{"formula": "Na4SnO4", "sg": "P-1", "case": "+2% uniaxial strain along [001]", "experimental value": "unstrained Na4SnO4 (P-1): volume = 15.05 Å³/atom (293 K, diffraction)", "xc": "PBE", "cell volume per atom [Å^3/atom]": 15.7}
{"formula": "B2Al2P3As", "sg": "Amm2", "xc": "r²SCAN", "remark": "doubtful: it includes the strain energy of another functional's geometry", "E_f [eV per atom]": -0.28}
{"formula": "NiWO4", "sg": "P2/c", "xc": "B3LYP", "remark": "not the ground state", "magnetization M [Bohr magnetons per atom]": 0.33}
{"formula": "Tl2CS", "sg": "R-3m", "case": "on the lattice of In2CS", "xc": "PBEsol", "mean nearest-neighbor separation [Å]": 2.489, "mean distance between the thallium site and the 3 closest atoms [Å]": 2.418}
{"formula": "Nb3Zn", "sg": "Pmm2", "xc": "PBEsol", "density of states N(E) averaged over approximately E_F ± 0.2 eV [states/eV per atom]": 0.980}
{"formula": "In2Te5 (diindium pentatelluride)", "sg": "I4/m", "experimental value": "In2Te5 (C2/c): volume = 35.19 Å³/atom (diffraction)", "xc": "PBE+D3(BJ)", "cell volume per atom [Å^3/atom]": 34.0}
{"formula": "BaSrHfZrO6", "sg": "F-43m", "xc": "PBEsol", "cell volume per atom [Å^3/atom]": 14.2}
{"formula": "In8Te3Se2S3", "sg": "P4mm", "xc": "LDA", "density of states N(E) averaged over approximately E_F ± 0.4 eV [states/eV per atom]": 0.459}
{"formula": "NbZrC2", "sg": "P4/mmm", "xc": "LDA", "cell volume per atom [Å^3/atom]": 11.5}
{"formula": "Fe3NiB4", "sg": "Imm2", "xc": "PBEsol", "cell volume per atom [Å^3/atom]": 7.8}
{"formula": "TaNbSe5", "sg": "P1", "xc": "r²SCAN", "cell volume per atom [Å^3/atom]": 26.9}
{"formula": "K3Na2Br5", "sg": "I4/mmm", "xc": "PBE", "lowest q = 0 optical phonon frequency ν_opt (minus sign if imaginary) [cm-1]": 23.97, "direction-averaged optical dielectric constant": 2.615}